DFT results

Experiment gives MoSi2 (I4/mmm) a density of 6310 kg/m³ (294 K). With DFT-PBE, we obtain for MoSi₂ (space group F222, No. 22) a theoretical density of 6.21 g cm⁻³, a formation energy ΔEcp relative to the most competing phases of 24 meV atom⁻¹ and an atomization energy per atom of 5.61 eV atom⁻¹. With r²SCAN+U, we obtain for Na2FeF4 (space group Pbam) (remark: the magnetic order is undecided) a magnetic moment per atom of 0.6 Bohr magnetons per atom. As measured, CoAs2 (P21/c) has a band gap of 0.35 eV (thermal gap, approximate). Calculations on clinosafflorite (CoAs₂) with DFT-r2SCAN yield a calculated band gap of 0.2 eV. Calculations on Bi₃Au₂Pd (space group Cmcm, No. 63) with DFT-r2SCAN yield a bulk modulus of 83 GPa. With DFT-r2SCAN, we obtain for Fe₂SrNaO₆ (space group R3, No. 146) a calculated Eg^dir of 0.72 eV. Calculations on Lu3Co4B14 (space group Cmmm) with DFT-r2SCAN yield a magnetic moment per atom of 0.0 Bohr magnetons per atom. Calculations on LuNi4B (space group P6/mmm) with DFT-PBE yield a calculated band gap of 0.0 eV. With r²SCAN+U, we obtain for BaYb2NiO5 (space group Immm) a site magnetic moment (max.) of 1.58 μ_B, a μ_0M_s of 0.00 T and an energy by which FM order is favored over the best competing order of -73 meV per magnetic atom. With DFT-r2SCAN, we obtain for Cu6ScO8 (space group Fm-3m) a magnetic moment per atom of 0.1 Bohr magnetons per atom. With r²SCAN+rVV10, we obtain for UThSb₄ (space group P4mm, No. 99) a site magnetic moment (max.) of 2.26 μ_B, a μ_0M_s of 0.00 T, an abs((N_↑ − N_↓)/(N_↑ + N_↓)) at EF of 0.0 % and an energy by which FM order is favored over the best competing order of -111 meV per magnetic atom. With DFT-r2SCAN, we obtain for Cu₂TiMg (space group P4/mmm, No. 123) a volume of 15 Å^3/atom. With DFT-PBE, we obtain for gamma-FeLiO₂ a magnetic moment per atom of 0.0 Bohr magnetons per atom. With r²SCAN+rVV10, we obtain for ScOCl (space group R3̄m, No. 166) a magnetic moment per atom of 0.0 Bohr magnetons per atom. With DFT-PBE, we obtain for Rh₂Ni (space group Immm, No. 71) a ΔHf of 0.0 eV atom⁻¹. With an optimally tuned hybrid (PBE-based, with a spin-orbit correction), we obtain for double perovskite Cs2AgInBr6 (space group Fm-3m) a calculated band gap indirectness (E_dir − Eg) from the optimally tuned hybrid of 0.00 eV. With r²SCAN+D4, we obtain for (P2I4)(NH3) (space group P1) a magnetic moment per atom of 0.0 Bohr magnetons per atom. With DFT-HSE06, we obtain for LiRbI₂ (space group I4̄2d, No. 122) a calculated Eg^dir of 4.37 eV. With DFT-HSE06, we obtain for InDyNa₂Se₄ (space group R3̄m, No. 166) (remark: 4f levels left out) a calculated band gap of 2.1 eV. Calculations on PdOs₈W (space group Amm2, No. 38) with DFT-r2SCAN yield a theoretical density of 21.16 g cm⁻³, an atomization energy per atom of 7.67 eV atom⁻¹ and a total DOS at the Fermi energy of 0.59 per eV per atom. Calculations on PaOBr3 (space group C2/m) with DFT-HSE06 yield a calculated Eg^dir of 3.13 eV. Calculations on Rb2VF4 (space group I4/mmm) with r²SCAN+U yield a calculated band gap of 2.4 eV. In the lab, AgCN (R3m) shows a highest zone-centre phonon of 2164 cm⁻¹ (powder, infrared spectroscopy). Calculations on AgCN (space group R3m, No. 160) with DFT-r2SCAN (remark: without LO-TO splitting) yield a highest-frequency Γ mode without LO–TO splitting of 2218 cm-1. Calculations on Yb₃P₂O₈ (space group R3̄m, No. 166) with r²SCANh yield a magnetic moment per atom of 0.0 Bohr magnetons per atom. Calculations on WMnZnBr₇ (space group C2/m, No. 12) with r²SCAN+U+rVV10 (remark: the magnetic order is undecided) yield a site magnetic moment (max.) of 4.54 μ_B and a μ_0M_s of 0.20 T.